{"compound": "GaS", "space_group": "P-6m2", "system": "sheet, 1 layer", "method": "HSE06@PBE", "ionization potential [eV]": 6.8, "measured": "GaS (P63/mmc): ionisation energy 6.5 eV"}
{"compound": "C40 NbSi2(0001) slab", "system": "11.0 Å film", "method": "RPBE", "remark": "doubtful: it includes the strain energy of another functional's geometry", "surface energy [J/m2]": 2.1}
{"compound": "hexagonal diamond Sn(0001) slab", "system": "7.7 Å film, hydrogen-capped", "method": "r2SCAN+D3(BJ)", "electron affinity [eV]": 4.5}
{"compound": "B4P3N", "space_group": "P-43m", "method": "r2SCAN meta-GGA", "calculated widest gap near the Fermi level [eV]": 0.769, "calculated gap between filled and empty levels [eV]": 0.769}
{"compound": "tetragonal ZnSn3O4", "space_group": "#107", "system": "ultrathin sheet, 1 layer", "method": "PBEsol+D3", "remark": "doubtful", "electron affinity [eV]": 2.5}
{"compound": "Ag2AlInW4O16", "space_group": "P2", "method": "GGA-PBEsol", "electron effective mass [m_e]": 2.91}
{"compound": "In2TeP", "space_group": "R-3m", "system": "Cl substituting for P, 1 in 7", "method": "r2SCAN meta-GGA", "density of states within about 0.4 eV of the Fermi level [states/eV per atom]": 0.256}
{"compound": "TaNbCN", "space_group": "R3m", "system": "neutral Ta-on-Nb antisite, 28-atom cell", "method": "GGA-PBEsol", "density of states within about 0.4 eV of the Fermi level [states/eV per atom]": 0.297}
{"compound": "β-Sn3N4", "space_group": "P63/m", "system": "(0001) surface, 5.2 Å film", "method": "GGA-PBEsol", "mean distance to the nearest neighbour [Å]": 2.010, "distance between the film's outermost nuclei [Å]": 4.795, "shortest distance between two atoms [Å]": 1.939}
{"compound": "trigonal Ge3BrI5", "space_group": "#156", "method": "rVV10", "elastic constant C13 [GPa]": 11.70, "elastic constant C33 [GPa]": 28.73, "elastic constant C44 [GPa]": 6.80, "Poisson's ratio (Hill average)": 0.294}
{"compound": "CuPt-ordered In2AsSb(11-20) slab", "system": "6.6 Å film", "method": "DFT-LDA", "electron affinity [eV]": 4.8}
{"compound": "monoclinic Mo3S5Se", "space_group": "#8", "system": "Cl_S defect (site 3 of 5), 20% Cl", "method": "GGA-PBE", "remark": "doubtful", "net spin moment of the cell [μB]": 0.263, "largest spin moment on one atom [μB]": 0.155}
{"compound": "TiMoN2", "space_group": "P-3m1", "system": "neutral Ti vacancy, 36-atom cell, from the pure elements", "method": "r2SCAN meta-GGA", "formation energy [eV]": 3.9}
{"compound": "orthorhombic Cu6SbAsSe8", "space_group": "#38", "method": "PW91", "remark": "doubtful: it includes the strain energy of another functional's geometry", "energy of mixing from Cu3SbSe4 and Cu3AsSe4 in the I-42m structure [meV/atom]": 1.772}
{"compound": "hexagonal MoTaS2Te2", "space_group": "#187", "system": "Sb_Mo defect, 1 in 4", "method": "PBE+D3(BJ)", "remark": "doubtful", "density of states within about 0.4 eV of the Fermi level [states/eV per atom]": 0.591}
{"compound": "SiGeC2", "space_group": "P4/mmm", "system": "(110) surface, 8.5 Å film", "method": "GGA-PBE", "remark": "doubtful", "density of states within about 0.2 eV of the Fermi level [states/eV per atom]": 0.374}
{"compound": "scrutinyite-type SnO2", "method": "GGA-PBEsol", "formation energy [eV/atom]": -1.8, "measured": "SnO2 (tetragonal, P42/mnm): formation enthalpy -580.7 kJ/mol (298 K)"}
{"compound": "trigonal In3Ni2(0001) slab", "space_group": "#164", "system": "15.9 Å film", "method": "GGA-PBEsol", "surface energy [J/m2]": 1.2}
{"compound": "MnP-type PdSi", "space_group": "Pnma", "system": "(100) surface, 11.1 Å film", "method": "GGA-PBEsol", "mean distance to the nearest neighbour [Å]": 2.406, "distance between the film's outermost nuclei [Å]": 10.03, "shortest distance between two atoms [Å]": 2.360}
{"compound": "tetragonal PbSnSi2Ge4", "space_group": "#82", "method": "GFN1-xTB (tight binding)", "bulk modulus [GPa]": 69}
{"compound": "orthorhombic SnSe", "space_group": "#62", "method": "r2SCAN+rVV10", "calculated smallest direct gap [eV]": 0.982, "measured": "smallest direct gap 1.07 eV (orthorhombic (GeS-type, Pnma), single crystal, 20 K, photoreflectance)"}
{"compound": "MgZn3O4", "space_group": "Pm", "method": "GGA-PBEsol", "hole mass (harmonic mean over directions) [m_e]": 0.624}
{"compound": "monoclinic GaInO3", "system": "V_O⁰ defect (site 1 of 3), 30-atom cell", "method": "GGA-PBE", "largest shift of a host atom [Å]": 0.226}
{"compound": "orthorhombic HfSiGe", "space_group": "#22", "method": "GGA-PBEsol", "volume [Å³/atom]": 16}
{"compound": "TiNbGe2", "space_group": "Cmmm", "system": "(010) surface, 7.0 Å film", "method": "GGA-PBEsol", "density of states within about 0.2 eV of the Fermi level [states/eV per atom]": 0.770}
{"compound": "cubic ZnTe(110) slab", "space_group": "#216", "system": "17.5 Å film", "method": "GGA-PBE", "ionization potential [eV]": 5.2, "measured": "ionisation energy 5.76 eV ((110) face)"}
{"compound": "phenacite-type Ge3N4(0001) slab", "system": "4.7 Å film", "method": "GGA-PBE", "ionization potential [eV]": 6.1}
{"compound": "H2FeO2", "system": "Ga substituting for Fe in a sheet, 1 in 7", "method": "r2SCAN meta-GGA", "remark": "doubtful: the moment doesn't fit the electron count, so bands are partly filled on this k-mesh", "net spin moment of the cell [μB]": 23.22, "largest spin moment on one atom [μB]": 3.584}
{"compound": "tetragonal Ni2Co2Fe3Al", "space_group": "#107", "method": "EAM (force field)", "transverse speed of sound in a polycrystal [km/s]": 2.756, "elastic Debye temperature [K]": 403.2}
{"compound": "Ti3C2Ge MAX phase", "system": "Nb_Ti defect (6-fold site), 1 in 24", "method": "GGA-PBEsol", "substitution energy [eV]": 0.4}
{"compound": "nitratine (NaNO3)", "method": "rSCAN", "calculated widest gap near the Fermi level [eV]": 3.533, "calculated gap between filled and empty levels [eV]": 3.533}
{"compound": "B2 RuHf(110) slab", "space_group": "#221", "system": "11.3 Å film", "method": "GGA-PBEsol", "mean distance to the nearest neighbour [Å]": 2.718, "distance between the film's outermost nuclei [Å]": 9.085, "shortest distance between two atoms [Å]": 2.633}